Computed values

Crystal  Space group  Case  Method  Remark  V/N [Å^3/atom]  measured
ordered MnSe0.5Te0.5  P-6m2, No. 187  (0001) in-plane biaxial strain of -1.6%  PET-OMat-S (machine-learned potential)  -  21  -
Si2CGe  R3m, No. 160  -  PET-OMat-S (machine-learned potential)  -  16  -
W  Im-3m  -  DFT (PBE)  -  16  volume = 15.85 Å³/atom (298 K, diffraction)
3R-cuprous aluminate  -  (0001) in-plane biaxial strain of +1.6%  WC  -  10  unstrained CuAlO2 (R-3m): volume = 10.04 Å³/atom (diffraction)
ordered ZnS0.875Se0.125  P3m1, No. 156  -  Stillinger-Weber (force field)  -  20  -
Ni3Co4Mn  P-4m2, No. 115  +1% axial strain in the [001] direction  MEAM (force field)  -  11  -
RuSrNO2  P4/mmm, No. 123  -  AM05  doubtful  12  -
aluminum nitride  F-43m, No. 216  -  AM05  -  11  AlN (P63mc): volume = 10.43 Å³/atom (diffraction)
cubic vacancy-ordered double perovskite rubidium hexaiodostannate  -  -  PBEsol+D3  -  42  volume = 43.36 Å³/atom (diffraction)
FeSi-type RuSi  P213  +0.75% biaxial strain in the (001) plane  DFT (PBEsol)  -  13  -
AlCu2ScO4  P-3m1, No. 164  -  SevenNet-l3i5 (machine-learned potential)  -  12  -
Si5Ge7  Cm  -  GFN1-xTB (tight binding)  -  23  -
D022 TaAl3  I4/mmm  at 4 GPa  DFT (PBE)  -  15  TaAl3 (I4/mmm) at ambient pressure: volume = 15.75 Å³/atom (293 K, diffraction)
MgLi7  P-6m2, No. 187  (0001) in-plane biaxial strain of +0.8%  r2SCAN meta-GGA  doubtful: the k-mesh, or the interpolation on it, may be too coarse  21  -
Mn2BiSbO6  R3, No. 146  (0001) in-plane biaxial strain of +2.25%  DFT (PBEsol)  -  12  -
LaCsCl4  R-3m, No. 166  P = 3 GPa  WC  -  30  -
PtSiCSn  P3m1  at 6 GPa  DFT (PBE)  -  16  -
ZnSrNF  P4/nmm, No. 129  -  PBE+D4  -  14  -
Ni4B3  C2/c, No. 15  (100) in-plane biaxial strain of -2%  vdW-DF-C09  -  8  unstrained Ni4B3 (C2/c): volume = 8.52 Å³/atom (diffraction)
AgPd3  I4/mmm, No. 139  -  DFT (PBE)  -  16  -
TiZr2HfN4  C2/m, No. 12  -  PET-MAD-S 1.6 (machine-learned potential)  -  11  -
orthorhombic cadmium orthostannate  -  -  DFT (PBE)  -  13  volume = 12.51 Å³/atom (diffraction)
B2NAs  P-6m2, No. 187  -  DFT-LDA  -  13  -
GaAlCu2O4  P-3m1, No. 164  -  DFT (PBE)  -  11  -
H2Sb2TiO6  P-3m1, No. 164  -  PBE+D3(BJ)  -  14  -
Fe7Co  P2/m  -  MACE-MPA-0 (machine-learned potential)  -  12  -
MnFe2CoPt8  Pmm2  -  DFT (PBE)  -  15  -
FeTiO3  R3c, No. 161  P = 5 GPa  DFT (PBEsol)  -  10  FeTiO3 (R-3) at ambient pressure: volume = 10.53 Å³/atom (diffraction)
ZrVN2  P4/mmm  +0.75% uniaxial strain along [110]  DFT (PBEsol)  -  10  -
ordered CdS0.625Se0.375  P3m1, No. 156  -  PBE+D3(BJ)  -  26  -
ordered Ba0.8Ca0.2O  I4/mmm, No. 139  (100) in-plane biaxial strain of +0.8%  DFT (PBE)  -  21  -
CuCo  P4/nmm, No. 129  -  DFT (PBEsol)  -  11  -